LaMgPH2 (space group P4mm) by r2SCAN -> mean atomic volume 17 Å³ per atom
Y2ZrCo9 (space group R-3m) by r2SCAN -> mean atomic volume 14 Å³ per atom
tetragonal Cl5 Cs2 Mn1 (space group I4mm, #107) by r2SCAN+U+rVV10 -> mean atomic volume 33 Å³ per atom
monoclinic Ir1 La2 Zn1 (space group P2_1/m, #11) by r2SCAN -> mean atomic volume 26 Å³ per atom
UIr (space group Cmcm) by r2SCAN -> mean atomic volume 21 Å³ per atom [measured: UIr (P21): volume 20.57 Å³/atom (diffraction)]
orthorhombic Co1 Sc1 Zr1 (space group Cmc2_1, #36) by r2SCAN -> mean atomic volume 19 Å³ per atom
monoclinic Cu5 Fe1 (space group C2/m, #12) by r2SCAN -> mean atomic volume 12 Å³ per atom
orthorhombic Al1 Cu1 (space group Pnma, #62) by r2SCAN -> mean atomic volume 13 Å³ per atom [measured: Al1 Cu1 (C2/m): volume 14.03 Å³/atom (diffraction)]
triclinic Cr1 V3 W3 (space group P-1, #2) by r2SCAN -> mean atomic volume 14 Å³ per atom
triclinic Sc2 Se3 (space group P-1, #2) by r2SCAN -> mean atomic volume 24 Å³ per atom
rhombohedral Ir2 Sc4 Si1 (space group R-3m, #166) by r2SCAN -> mean atomic volume 19 Å³ per atom
NaIO3 (space group P63) by r2SCAN -> mean atomic volume 17 Å³ per atom [measured: NaIO3 (Pna21): volume 14.94 Å³/atom (diffraction)]
tetragonal Ca2 Cl2 Cu2 O4 Yb1 (space group I4/mmm, #139) by r2SCAN+U -> mean atomic volume 14 Å³ per atom
tetragonal Mn1 Rb1 S4 Tl2 (space group I-42m, #121) by r2SCAN+rVV10 -> mean atomic volume 26 Å³ per atom
rhombohedral Ba4 Zn3 (space group R-3m, #166) by r2SCAN -> mean atomic volume 39 Å³ per atom
tetragonal Bi1 Mo1 Na1 O8 W1 (space group I-4, #82) by r2SCAN -> mean atomic volume 13 Å³ per atom
orthorhombic Pt5 Sc1 (space group Cmmm, #65) by r2SCAN -> mean atomic volume 16 Å³ per atom
TlAgMnBr4 (space group P21/m) by r2SCAN+U+rVV10 -> mean atomic volume 30 Å³ per atom
orthorhombic B6 Lu2 Ru1 (space group Pbam, #55) by r2SCAN -> mean atomic volume 10 Å³ per atom
rhombohedral Pt4 Zr3 (space group R-3, #148) by r2SCAN -> mean atomic volume 18 Å³ per atom
cubic Ga1 S4 Ta4 Te4 (space group F-43m, #216) by r2SCAN+rVV10 -> mean atomic volume 24 Å³ per atom
cubic Cd1 Np3 O12 Rb4 (space group Im-3m, #229) by r2SCAN+U -> mean atomic volume 16 Å³ per atom
hexagonal Ca1 In2 Pt4 Y1 (space group P-6m2, #187) by r2SCAN -> mean atomic volume 20 Å³ per atom
tetragonal Cu2 Pt1 Zn4 (space group I4/mmm, #139) by r2SCAN -> mean atomic volume 15 Å³ per atom
triclinic C4H4CuIN2S (space group P-1, #2) by r2SCAN+rVV10 -> mean atomic volume 13 Å³ per atom
CaIrGa (space group Pnma) by r2SCAN -> mean atomic volume 19 Å³ per atom
gamma-LiIO3 by r2SCAN -> mean atomic volume 14 Å³ per atom [measured: volume 14.56 Å³/atom (diffraction)]
tetragonal Ag1 Ba2 N1 Ru1 (space group P4/mmm, #123) by r2SCAN+rVV10 -> mean atomic volume 25 Å³ per atom
BaRuSb2 (space group Cmcm) by r2SCAN+rVV10 -> mean atomic volume 27 Å³ per atom
orthorhombic Au1 Nb5 Ru6 (space group Immm, #71) by r2SCAN -> mean atomic volume 16 Å³ per atom
tetragonal Ni1 Se4 Y5 (space group I4/m, #87) by r2SCAN -> mean atomic volume 24 Å³ per atom
monoclinic Cl1 O2 S1 Tl1 (space group P2_1, #4) by r2SCAN+rVV10 -> mean atomic volume 23 Å³ per atom